[hybrid DFT (HSE06)] Li4Sr4Bi3Sb [I4mm]: effective mass of electrons = 0.51 m_e
[SevenNet-0 (machine-learned potential)] CdSr2IrO5 [Immm]: cell volume per atom = 15 Å3/atom
[DFT-PBEsol] VB3 [R-3m], +1.6% uniaxial strain along [1-100], other dimensions held: theoretical band gap = 0.0 eV
[DFT-PBEsol] ordered EuS0.5Te0.5 [Pmc2_1]: total magnetic moment per atom = 3.5 μB/atom
[hybrid DFT (HSE06)] Hf4Si2GeZn [P-6m2]: lowest optical phonon frequency at Γ (imaginary shown as negative) = 57.02 cm-1
[DFT-PBEsol] cadmium tin phosphide [P-4m2]: lowest optical phonon frequency at Γ (imaginary shown as negative) = 55.97 cm-1, R at 589 nm = 32.54 %, optical constant n at 589 nm = 3.455, imaginary refractive index (589 nm) = 0.800, optical constant n at 193 nm = 1.178, imaginary refractive index (193 nm) = 2.505; vs experiment: CdSnP2 (chalcopyrite, I-42d): refractive index 3.1 (at 1600 nm)
[PET-MAD-S 1.6 (machine-learned potential)] Na8Ba2Bi3Sb [Pm]: bulk modulus = 20 GPa
[vdW-DF2] tin(IV) selenide [R-3m]: theoretical E_g (direct) = 0.771 eV; vs experiment: SnSe2 (P-3m1): smallest direct gap 1.62 eV (optical measurement)
[SevenNet-0 (machine-learned potential)] HgZn2Cd2STe4 [P1]: cell volume per atom = 31 Å3/atom
[SCAN+rVV10] USbBi [P4/nmm], biaxially strained by +3.6% in the (001) plane, cell otherwise fixed: DOS near E_F (about ±0.4 eV) = 2.345 states/eV per atom, maximum local spin moment = 2.509 μB
[optB88-vdW] As2SeTe2 [R-3m], in the Sc2SeTe2 lattice: bulk modulus = 33 GPa
[SevenNet-0 (machine-learned potential)] CaLaCo4As4 [P4/mmm]: bulk modulus = 97 GPa
[vdW-DF-C09] Na2CaGe [Fm-3m]: C11 = 25.77 GPa, C12 = 27.62 GPa, C44 = 36.83 GPa
[DFT-PBEsol] V10FeCo [I4/mmm]: total magnetic moment per atom = 0.0 μB/atom
[r2SCAN+rVV10] Pb2SnTiO6 [Fm-3m]: formation energy from the elements = -2.2 eV per atom
[hybrid DFT (HSE06)] sanmartinite (zinc tungstate), biaxially strained by +2% in the (010) plane, cell otherwise fixed: avg. NN distance r_NN = 1.882 angstrom, shortest bond length from O to its first coordination sphere = 1.791 angstrom, maximum distance from O to its first-shell neighbors = 2.144 angstrom
[hybrid DFT (HSE06)] Nb2MnFeIr2Al2 [P-4m2], biaxially strained by +1.5% in the (001) plane, cell otherwise fixed: theoretical band gap = 0.0 eV
[hybrid DFT (HSE06)] SC16 GaAs [Pa-3], +1% uniaxial strain along [110]: cell volume per atom = 21 Å3/atom; vs experiment: unstrained GaAs (F-43m): volume 22.59 Å³/atom (diffraction)
[PET-OMat-S (machine-learned potential)] SrGa2As2 [P6_3/mmc]: formation energy from the elements = -0.6 eV per atom
[hybrid DFT (HSE06)] Mg4Zn3CdSe8 [C2], uniaxial [001] strain of +3%: lattice constant a = 8.320 angstrom, length of lattice vector b = 11.50 angstrom, cell length c = 8.570 angstrom, D_calc = 4.203 g/cm³, avg. NN distance r_NN = 2.513 angstrom, shortest bond length from Se to its first coordination sphere = 2.466 angstrom
[DFT-PBEsol] Sr4Zr3O10 [I4/mmm]: theoretical E_g (direct) = 3.385 eV
[DFT-PBEsol] MoNi3 [Pmmn], -1.2% biaxial strain in the (010) plane: DOS near E_F (about ±0.2 eV) = 0.866 states/eV per atom, E(ε) − E(0) = 5.309 meV atom⁻¹, mean biaxial stress (tension positive) = -5.863 GPa
[hybrid DFT (HSE06)] Rb2KNb3O9 [P3m1]: lattice constant a = 5.733 angstrom, cell length c = 7.065 angstrom, D_calc = 5.224 g/cm³, avg. NN distance r_NN = 2.051 angstrom, shortest bond length from Nb to its first coordination sphere = 1.864 angstrom, maximum distance from Nb to its first-shell neighbors = 1.868 angstrom
[DFT-PBEsol] ordered Cd0.5Zn0.5O [P3m1]: D_calc = 6.244 g/cm³, avg. NN distance r_NN = 2.033 angstrom, lattice constant a = 3.383 angstrom, cell length c = 16.89 angstrom, avg. NN distance at the O site (4 neighbors) = 2.090 angstrom